Ag2 Al7 Cu2 In1 (No. 42) by GGA-PBEsol → volume 17.5 Å³ per atom
PtAg2In (I-4m2) by DFT-LDA (remark: doubtful: it relaxed to a cell whose proportions differ from the given one's by over 8%) → volume 16.4 Å³ per atom
Zr5Ir (Cmmm) by r2SCAN+SOC → volume 20.6 Å³ per atom
Co1 Cr1 Mn2 Ta2 (No. 12) by r²SCAN (remark: doubtful: the cells may be in different spin or electronic states, so their differences needn't come from the stated change) → volume 12.9 Å³ per atom
Mn1 Sn1 Zn1 (No. 129) by r²SCAN (remark: not the ground state) → volume 18.2 Å³ per atom
Au1 La1 O3 (No. 11) by GGA-PBEsol → volume 15.4 Å³ per atom; vs measured: Au1 La1 O3 (Pbcm): volume 15.02 Å³/atom (diffraction)
Ca3 Mg1 Se4 (No. 221) by GGA-PBEsol → volume 24.2 Å³ per atom
Au3 Pd1 (No. 44) by r²SCAN → volume 16.8 Å³ per atom
Ge1 Ti1 (No. 198) by HSE → volume 16.1 Å³ per atom
zinc-blende beryllium selenide by rVV10 → volume 17.6 Å³ per atom
Ag1 Al1 Cu1 Ga1 Te4 (No. 82) by r²SCAN → volume 29.0 Å³ per atom
anti-CdI2-type tantalum hemicarbide, -0.8% isotropic strain within the (11-20) plane by DFT-LDA → volume 13.3 Å³ per atom; vs measured: unstrained Ta2C (P-3m1): volume 13.77 Å³/atom (293 K, diffraction)
Hf1 Li2 Se5 Sr2 (No. 12), -1.5% isotropic strain within the (001) plane by BEEF-vdW → volume 24.7 Å³ per atom
HfS3 (hafnium trisulfide) (No. 11) by PET-OMat-S+D3(BJ) (machine-learned potential) → volume 19.8 Å³ per atom
Au4 Sb1 Sn1 (No. 123) by GGA-PBEsol → volume 19.6 Å³ per atom
Cs3RbK2Au3Cl3 (Cm) by GGA-PBEsol → volume 38.6 Å³ per atom